First-principles data

Within GGA-PBEsol, Co4PdPt3 (space group #139) is found to have a Poisson's ratio (Hill average) of 0.288, a longitudinal speed of sound in a polycrystal of 5.170 km/s, a transverse speed of sound in a polycrystal of 2.821 km/s and an elastic Debye temperature of 399.6 K.
BiSbTe2S (space group #10) was studied in rVV10, where its shear modulus (Hill average) equals 19.53 GPa, its Young's modulus (Hill average) equals 49.27 GPa, its highest zone-centre vibration of the computed cell equals 191.7 cm⁻¹, its energy of mixing from Bi2Te2S and Sb2Te2S in the R-3m structure equals 1.312 meV/atom and its Poisson's ratio (Hill average) equals 0.262.
Within r2SCAN0, magnesium hexafluorotitanate (space group #225) (on the lattice of MgHfF6) is found to have a calculated smallest direct gap of 7.836 eV.
Within TM, Ca2Rh3As (space group R-3m) is found to have a formation energy of -0.64 eV/atom.
Within LDA, MgSc2Se4 (space group I-42m) (on the lattice of MgAl2Se4) is found to have a static dielectric constant of 9.5.
Within GGA-PBEsol, Ca2ScAuO6 (space group #225) is found to have a volume of 12.3 Å³/atom.
Within HSE06, tetragonal SrCuO2 (+2.25% uniaxial strain along [100]) is found to have a lowest optical phonon at the zone centre (negative if imaginary) of 146.0 cm⁻¹.
BaMgIn2Ge (space group Imm2) was studied in HSE06, where its calculated band gap equals 0.00 eV.
Within r²SCAN, KAgO2 (space group #15) (+1.5% biaxial strain in the (001) plane, other dimensions held) is found to have a calculated band gap of 1.57 eV.
Within vdW-DF, Ir5Ni (space group P4/mmm) (+1% biaxial strain in the (110) plane) is found to have a density of states within about 0.2 eV of the Fermi level of 1.231 states/eV per atom, an energy relative to the unstrained cell of 3.900 meV/atom and a mean in-plane stress, positive in tension of 4.305 GPa.
Within AM05, TaIr (space group P4/mmm) is found to have a lowest optical phonon at the zone centre (negative if imaginary) of 128.7 cm⁻¹.
GeSi4C4Sn (space group I-4) was studied in vdW-DF2, where its hole mass (harmonic mean over directions) equals 0.572 m_e, its shear modulus (Hill average) equals 117.3 GPa, its Young's modulus (Hill average) equals 270.4 GPa, its elastic constant C11 equals 262.3 GPa and its elastic constant C12 equals 52.04 GPa.
Within GGA-PBEsol, Cs2AgF3 (space group Immm) is found to have an electron effective mass of 0.50 m_e.
Within r2SCAN+SOC, La2Ru4ZnSi3 (space group #115) is found to have a volume of 17.8 Å³/atom.
Within r²SCAN, ZnSiN2 (space group R3m) (+6.75% shear strain between [1-100] and [0001]) is found to have an energy relative to the unstrained cell of 11.74 meV/atom and a shear stress of 5.242 GPa.
Within r²SCAN, LaHfN2 (space group #166) is found to have a density of 10.02 g/cm³, a mean distance to the nearest neighbour of 2.353 Å, a lattice constant a of 3.340 Å, a lattice constant c of 17.77 Å and a mean distance from the La site to its 6 nearest neighbours of 2.624 Å.
Si2Se3S (space group Fmm2) was studied in LDA, where its density of states within about 0.2 eV of the Fermi level equals 0.330 states/eV per atom.
A15 V3Ir (space group Pm-3n) (+1.5% shear strain between [001] and [110]) was studied in r²SCAN, where its mean distance to the nearest neighbour equals 2.445 Å, its shortest distance from Ir to its first shell of neighbours equals 2.648 Å and its longest distance from Ir to its first shell of neighbours equals 2.670 Å.
Cd3Ga3Bi3SeS2 (space group #8) was studied in GGA-PBEsol, where its formation energy equals -0.26 eV/atom.
MoRu2 (space group #187) was studied in r²SCAN, where its resistivity at 300 K equals 20.0 μΩ cm.
Within GGA-PBEsol, Li4CuNBrCl (space group #44) is found to have a formation energy of -1.03 eV/atom.
Within r²SCAN, Cs2MgH4 (space group #139) is found to have a volume of 19.5 Å³/atom. Experimentally, Cs2MgH4 (Pnma) has a volume of 23.59 Å³/atom (diffraction).
YAsO2S (space group #156) was studied in GGA-PBEsol, where its lowest optical phonon at the zone centre (negative if imaginary) equals -120.6 cm⁻¹, its mean electronic relative permittivity equals 8.556, its long-wavelength refractive index (mean over directions) equals 2.925 and its birefringence (extraordinary less ordinary index) equals -0.052.
Cu2ZnSiS2Te2 (space group #5) (+0.75% biaxial strain in the (001) plane) was studied in SCAN+rVV10, where its energy relative to the unstrained cell equals 0.672 meV/atom and its mean in-plane stress, positive in tension equals 0.824 GPa.
Within AM05, CsKGa2Pb2 (space group #99) is found to have a volume of 35.2 Å³/atom.
Within HSE06, Ta3Mg (space group #123) is found to have a volume of 18.7 Å³/atom.
Zr2AlSi2 (space group #15) was studied in revTPSS (remark: doubtful: it includes the strain energy of another functional's geometry), where its formation energy equals -0.85 eV/atom.
Within r²SCAN, Al4P3Sb (space group R3m) is found to have a lattice constant a of 3.990 Å, a lattice constant c of 39.28 Å, a density of 2.968 g/cm³ and a mean distance to the nearest neighbour of 2.402 Å.
Within PET-OMat-S (machine-learned potential), Li2CaZnSb2 (space group P-4m2) (remark: without LO-TO splitting) is found to have a highest zone-center phonon of 329 cm-1.
Mg3Pt2AuGa3 (space group #189) was studied in AM05, where its volume equals 17.1 Å³/atom.
Cu3GeN (space group #221) was studied in GGA-PBEsol, where its formation energy equals 0.35 eV/atom.
Within GGA-PBEsol, KLu2F7 (space group #65) (remark: doubtful: two programs disagree under PBEsol) is found to have a volume of 16.0 Å³/atom.